Within r²SCAN, LuTc4Ge2 in Cmmm, #65 is found to have a Ge NQCC (absolute value) of 15.8 MHz and a highest-frequency Ge NQR line of 2.62 MHz.
AgGa(IO3)4 in P-1 was studied in r²SCAN+rVV10, where its conduction-band effective mass at 17° from [111] equals 1.4 mₑ, its electron effective mass at 17° from the normal to the ac plane equals 1.6 mₑ and its conduction-band effective mass at 10° from [10−1] equals 2.8 mₑ.
Within r²SCAN+rVV10, Tl3Ce2NdS6 in C2/m is found to have a hole effective mass along [100] of 36 mₑ and a hole effective mass along b of 36 mₑ.
Experiment gives RuSi (P213) a band gap of 0.26 eV (electrical transport). CsCl-type RuSi in Pm-3m, #221 was studied in HSE, where its theoretical E_gap equals 0.0 eV.
Within r²SCAN+U, Rb2PbNiF6 in Fm-3m, #225 is found to have a minimum nickel–fluorine bond distance d_min of 2.01 Å, a minimum lead–fluorine bond distance d_min of 2.40 Å and a minimum rubidium–fluorine bond distance d_min of 3.13 Å.
Within r²SCAN + spin-orbit coupling, MgC2O4 in P2_1/c, #14 is found to have a VB spin splitting of 0.00 meV, a k-linear spin-splitting coefficient of the valence band of 0.00 eV Å, a spin splitting ΔCB of 0.00 meV and a conduction band spin splitting parameter αc of 0.00 eV Å.
Within r²SCAN, Nb6InAl in Pm-3 is found to have a V/N of 18 Å³ per atom.
Ti4Co3Rh in R-3m was studied in r²SCAN, where its minimum titanium–cobalt bond distance d_min equals 2.56 Å and its minimum titanium–rhodium bond distance d_min equals 2.63 Å.
AgSn2Sb2 in C2/m, #12 was studied in r²SCAN+rVV10, where its average interband dielectric loss factor ε″ over the 800–2500 nm band equals 18.
Within r²SCAN, Sc6Au5Sn in Immm, #71 is found to have a V/N of 20 Å³ per atom.
When Cu2O(SeO3) (P213) is measured, the saturation moment per atom is 0.1429 μB (single crystal, 2 K, SQUID magnetometry). Cu2O(SeO3) in P213 was studied in r²SCAN+U, where its saturation magnetization equals 0.13 T.
Ag2InSnSe4 in Pmn2_1, #31 was studied in r²SCAN+rVV10, where its electronic density of states at the Fermi level N(EF) equals 0.20 per eV per atom.
Within r²SCAN, V6MoAl in Amm2 is found to have a V/N of 14 Å³ per atom.
Zr3Ga in Pm-3n, #223 was studied in r²SCAN, where its electronic density of states at the Fermi level N(EF) equals 0.99 per eV per atom.
Tm3Au3Sb4 in I-43d was studied in r²SCAN, where its K0 equals 90 GPa.
Within r²SCAN, Cs2AgMg2F7 in I4/mmm, #139 is found to have a splitting of the top two valence bands of 0.00 eV.
SrZnGe2O6 in C2/c was studied in r²SCAN, where its occupation n_2p per O atom equals 5.1 and its oxygen 2p band centre (filled states only, valence band top at zero) equals -1.94 eV.
Within r²SCAN, Sr2Ru2Ge2N in C2/m is found to have an interband ε2 at 3 eV of 10 and an interband ε2 at 5 eV of 4.9.
C12H9BrN2O2S in P-1, #2 was studied in r²SCAN+rVV10, where its effective hole mass 7° away from the [01−1] direction equals 1.7 mₑ, its effective hole mass 7° away from the [011] direction equals 3.5 mₑ and its valence-band hole effective mass at an angle of 3° to the reciprocal axis a* equals 28 mₑ.
ordered Mg0.5Cd0.5S in P1, #1 was studied in r²SCAN shifted to the HSE06 gap, where its n∞ equals 2.19, its high-frequency dielectric constant equals 4.80, its optical constant n at 589 nm equals 2.29, its long-wavelength birefringence equals 0.030, its birefringence at 589 nm equals 0.033 and its V-number equals 14.
Within r²SCAN, Ni5Zn2AlB2 in P4/mbm, #127 is found to have a R(450 nm) of 43 %, a R(550 nm) of 54 %, a R(633 nm) of 56 % and a R(650 nm) of 57 %.
Cs3AuO in P6_3/mmc, #194 was studied in r²SCAN+rVV10, where its modulus of rigidity (G) equals 4.9 GPa, its Young's modulus equals 13.2 GPa, its Poisson's ratio σ equals 0.35, its density equals 5.71 g/cm^3, its inverse volume compressibility equals 14.4 GPa and its universal anisotropy index A^U equals 7.7.
Sr2Pt3Zn in P63/mmc was studied in r²SCAN, where its colour parameter L* equals 74, its CIELAB a* (+ red, − green) equals 0.00, its CIELAB b* (+ yellow, − blue) equals -1 and its chroma C* equals 1.
Within r²SCAN, BaPd2In2Ga in P4/mmm, #123 is found to have a Pd NQCC (absolute value) of 14.4 MHz, a highest-frequency Pd NQR line of 4.31 MHz, an In-site Vzz of 0.43 ×10²¹ V/m², an indium electric field gradient (EFG) asymmetry parameter of 0.00, an In NQCC (absolute value) of 8.03 MHz and a highest-frequency In NQR line of 1.34 MHz.